At the HSE06+D3(BJ) level, ordered In0.375Ga0.625Se0.625S0.375 in P3m1 (remark: without LO-TO splitting) shows a maximum zone-center phonon frequency (no LO-TO splitting) of 331 1/cm. At the r2SCAN meta-GGA level, CsRb3TeHI in Imm2 (+4.5% shear strain between [100] and [010]) (remark: without LO-TO splitting) shows a maximum zone-center phonon frequency (no LO-TO splitting) of 711 1/cm. At the HISS level, yttrium manganese gallium carbide (YMn2Ga2C) in P4/mmm (remark: without LO-TO splitting) shows a maximum zone-center phonon frequency (no LO-TO splitting) of 533 1/cm. At the DFT (PBEsol) level, intermetallic TiNi2 in Fd-3m (+1.6% uniaxial strain along [001]) (remark: without LO-TO splitting) shows a maximum zone-center phonon frequency (no LO-TO splitting) of 416 1/cm. At the DFT (PBEsol) level, intermetallic BaMgHg2Al2 in P-3m1 (on the lattice of BaMgAu2Al2) (remark: without LO-TO splitting) shows a maximum zone-center phonon frequency (no LO-TO splitting) of 291 1/cm. According to SG4, In2Al2N3As in Cmm2 (at 4.5 GPa) (remark: without LO-TO splitting) has a maximum zone-center phonon frequency (no LO-TO splitting) of 642 1/cm. According to r2SCAN meta-GGA, HgSc4Sb4S in R3m (remark: without LO-TO splitting) has a maximum zone-center phonon frequency (no LO-TO splitting) of 381 1/cm. At the r2SCAN meta-GGA level, zinc-blende MgSe in F-43m (+2.25% biaxial strain in the (111) plane) (remark: without LO-TO splitting) shows a maximum zone-center phonon frequency (no LO-TO splitting) of 265 1/cm. According to PET-MAD-S 1.6 (machine-learned potential), scandium gallium aluminum nitride (ScGaAlN3) in P63mc (remark: without LO-TO splitting) has a maximum zone-center phonon frequency (no LO-TO splitting) of 768 1/cm. At the r2SCAN meta-GGA level, calcium magnesium antimonide (CaMgSb) in I4/mmm (remark: without LO-TO splitting) shows a maximum zone-center phonon frequency (no LO-TO splitting) of 248 1/cm. According to DFT (PBEsol), Ca2CuO3 in Immm (+1.5% uniaxial strain along [001], other dimensions held) (remark: without LO-TO splitting) has a maximum zone-center phonon frequency (no LO-TO splitting) of 653 1/cm. Experiment gives unstrained Ca2CuO3 (Immm) a highest zone-centre phonon of 670 cm⁻¹ (powder, FTIR transmission). According to r2SCAN+rVV10, SnTeH2 in R-3m (remark: without LO-TO splitting) has a maximum zone-center phonon frequency (no LO-TO splitting) of 1119 1/cm. According to SevenNet-l3i5 (machine-learned potential), gold indium tin antimonide (Au2In2SnSb) in R3m (remark: without LO-TO splitting) has a maximum zone-center phonon frequency (no LO-TO splitting) of 109 1/cm. At the r2SCAN meta-GGA level, Cs2Mg2SnTe4 in C2/m (remark: without LO-TO splitting) shows a maximum zone-center phonon frequency (no LO-TO splitting) of 288 1/cm. According to DFT (PBEsol), paramontroseite VO2 in Pnma (+2.4% biaxial strain in the (010) plane, other dimensions held) (remark: without LO-TO splitting) has a maximum zone-center phonon frequency (no LO-TO splitting) of 618 1/cm. Experimentally, unstrained VO2 (low-temperature phase, P21/c) has a highest zone-centre phonon of 710 cm⁻¹ (infrared-active, E perpendicular to a_m, infrared spectroscopy). According to r2SCAN meta-GGA, CaCo2Si2N in I4/mmm (remark: without LO-TO splitting) has a maximum zone-center phonon frequency (no LO-TO splitting) of 970 1/cm. At the DFT (PBEsol) level, MgBeGe2P4 in I-4 (remark: without LO-TO splitting) shows a maximum zone-center phonon frequency (no LO-TO splitting) of 533 1/cm. According to SevenNet-l3i5 (machine-learned potential), Cd2GeTe4 in I-4 (on the lattice of Hg2GeTe4) (remark: without LO-TO splitting) has a maximum zone-center phonon frequency (no LO-TO splitting) of 220 1/cm. At the MACE-MPA-0 (machine-learned potential) level, BaNiRhP2 in I-4m2 (remark: without LO-TO splitting) shows a maximum zone-center phonon frequency (no LO-TO splitting) of 293 1/cm. At the r2SCAN meta-GGA level, ordered Hf0.2Zr0.8 in Immm (+2% biaxial strain in the (010) plane, other dimensions held) (remark: without LO-TO splitting) shows a maximum zone-center phonon frequency (no LO-TO splitting) of 162 1/cm. According to DFT-LDA, ordered K0.5Rb0.5CaAs0.5Sb0.5 in P4mm (remark: without LO-TO splitting) has a maximum zone-center phonon frequency (no LO-TO splitting) of 221 1/cm. At the HSE06 hybrid DFT level, intermetallic CuAl in P6/mmm (remark: without LO-TO splitting) shows a maximum zone-center phonon frequency (no LO-TO splitting) of 344 1/cm. At the r2SCAN meta-GGA level, In2AlN3 in P3m1 (-3% biaxial strain in the (0001) plane) (remark: without LO-TO splitting) shows a maximum zone-center phonon frequency (no LO-TO splitting) of 784 1/cm. According to PET-OMat-S (machine-learned potential), ordered In0.8Ga0.2P0.8As0.2 in I-4m2 (at 2 GPa) (remark: without LO-TO splitting) has a maximum zone-center phonon frequency (no LO-TO splitting) of 336 1/cm. At the DFT-LDA level, HgPb3S2Se2 in Pmm2 (remark: without LO-TO splitting) shows a maximum zone-center phonon frequency (no LO-TO splitting) of 181 1/cm. At the r2SCAN meta-GGA level, delafossite PdCoO2 (+2.4% biaxial strain in the (0001) plane, other dimensions held) (remark: without LO-TO splitting) shows a maximum zone-center phonon frequency (no LO-TO splitting) of 681 1/cm. Experiment gives unstrained PdCoO2 (delafossite, R-3m) a highest zone-centre phonon of 730 cm⁻¹ (single crystal). At the PET-OMAD-S (machine-learned potential) level, ordered PbS0.25Se0.5Te0.25 in C2/m (remark: without LO-TO splitting) shows a maximum zone-center phonon frequency (no LO-TO splitting) of 170 1/cm. At the r2SCAN+D3(BJ) level, molybdenum chloride (MoCl6) in P-31m (remark: without LO-TO splitting) shows a maximum zone-center phonon frequency (no LO-TO splitting) of 388 1/cm. According to r2SCAN meta-GGA, lanthanum iron fluoride (LaFeF6) in Fm-3m (-0.8% biaxial strain in the (110) plane) (remark: without LO-TO splitting) has a maximum zone-center phonon frequency (no LO-TO splitting) of 616 1/cm. According to PET-OMAD-S+D3(BJ) (machine-learned potential), ZnGa2S2Te2 in C2 (remark: without LO-TO splitting) has a maximum zone-center phonon frequency (no LO-TO splitting) of 324 1/cm. At the vdW-DF2 level, ordered Mg0.5Zn0.5Lu in P4/mmm (remark: without LO-TO splitting) shows a maximum zone-center phonon frequency (no LO-TO splitting) of 209 1/cm. At the MACE-MPA-0 (machine-learned potential) level, MoRu2Ni in P4/mmm (remark: without LO-TO splitting) shows a maximum zone-center phonon frequency (no LO-TO splitting) of 184 1/cm.